compound & space group & system & functional & result & measured \\
\hline
LiLuCdWO$_{6}$ & R3, #146 & - & r²SCAN & calculated density 7.81 g/cm3; E$_{hull}$ (compound itself excluded from the hull) 58 meV/atom; cohesive energy (E$_{coh}$) 5.72 eV/atom & - \\
NaI$_{7}$O$_{18}$ & P3, #143 & - & r2SCAN+rVV10 & ΔH$_{f}$ -0.40 eV/atom & - \\
AgZnVS$_{4}$ & I$\bar{4}$, #82 & - & r2SCAN+rVV10 & calculated density 3.90 g/cm3; E$_{hull}$ (compound itself excluded from the hull) 105 meV/atom; cohesive energy (E$_{coh}$) 3.81 eV/atom & - \\
orthorhombic YMO & - & - & r²SCAN & atomic volume 11.3 Å^3/atom & YMnO3 (P63cm): volume 12.52 Å³/atom (200 K, diffraction) \\
La$_{3}$OsIr$_{2}$Ga$_{3}$ & P$\bar{6}$2m, #189 & - & r²SCAN & magnetic moment 0.00 μB/atom & - \\
Mg$_{2}$Pt$_{3}$Al & P4/mmm, #123 & - & GGA-PBE & calculated density 11.77 g/cm3; E$_{hull}$ (compound itself excluded from the hull) -10 meV/atom; cohesive energy (E$_{coh}$) 4.76 eV/atom; DOS(E$_{F}$) 0.30 per eV per atom & - \\
CsLi$_{2}$As & R$\bar{3}$m, #166 & - & r2SCANh & theoretical minimum direct band gap 1.27 eV; calculated density 3.36 g/cm3; E$_{hull}$ (compound itself excluded from the hull) -15 meV/atom & - \\
NiFeO(AsO4) & C2/c & double counting: following, kelvin: 600 & PBEsol+DMFT at 600 K, paramagnetic & DMFT-calculated electronic gap of the paramagnet 3.4 eV; maximum persistent local magnetic moment along one axis in the paramagnetic state (DMFT) 4.7 Bohr magnetons; maximum root-mean-square z component of the instantaneous local moment in DMFT 4.75 Bohr magnetons & - \\
Cs$_{4}$MnSe$_{4}$ & Ama2, #40 & - & r2SCAN+rVV10 & theoretical bandgap energy 1.55 eV & - \\
Ru$_{3}$RhGe$_{4}$ & R3, #146 & - & r²SCAN & ΔH$_{f}$ -0.30 eV/atom & - \\
CsCu$_{2}$VS$_{4}$ & Pma2, #28 & - & r2SCAN+rVV10 & ΔH$_{f}$ -0.97 eV/atom & - \\
K2Ni2CrF9 & P4mm & - & GGA-PBE & ΔH$_{f}$ -2.28 eV/atom & - \\
SrAl2O(BO3)2 & R-3c & - & HSE & magnetic moment 0.00 μB/atom & - \\
stage-1 potassium graphite & - & - & r2SCAN+rVV10 & atomic volume 12.4 Å^3/atom & - \\
LiMn$_{2}$Ir$_{4}$Si$_{2}$ & I4/mmm, #139 & - & r²SCAN & ΔH$_{f}$ -0.52 eV/atom & - \\
FeCoTlAs2 & P4/nmm & - & r²SCAN & theoretical bandgap energy 0.00 eV & - \\
Cs$_{4}$Zn$_{2}$TeS$_{3}$ & Cm, #8 & - & r2SCAN+rVV10 & magnetic moment 0.00 μB/atom & - \\
Hg$_{2}$FeWO$_{6}$ & C2/m, #12 & - & r2SCAN+U & atomic volume 18.2 Å^3/atom & - \\
Rb$_{2}$Te$_{5}$ & C2/m, #12 & - & r2SCAN+rVV10 & atomic volume 38.9 Å^3/atom & - \\
Mn$_{3}$CoH$_{5}$ & C2/c, #15 & - & r²SCAN & ΔH$_{f}$ 0.02 eV/atom & - \\
Hf$_{7}$O$_{11}$N$_{2}$ & C2/m, #12 & - & GGA-PBE & ΔH$_{f}$ -3.08 eV/atom & - \\
K$_{2}$Hf$_{2}$O$_{5}$ & Fddd, #70 & - & GGA-PBE & atomic volume 20.1 Å^3/atom & - \\
RbCl & Pm-3m & - & GW (G₀W₀@r2SCAN) & theoretical bandgap energy 8.32 eV & RbCl (Fm-3m): band gap 8.29 eV \\
LiI & R-3 & - & HSE & theoretical bandgap energy 5.58 eV & LiI (rock salt, Fm-3m): band gap 6.1 eV (mostly low-temperature values) \\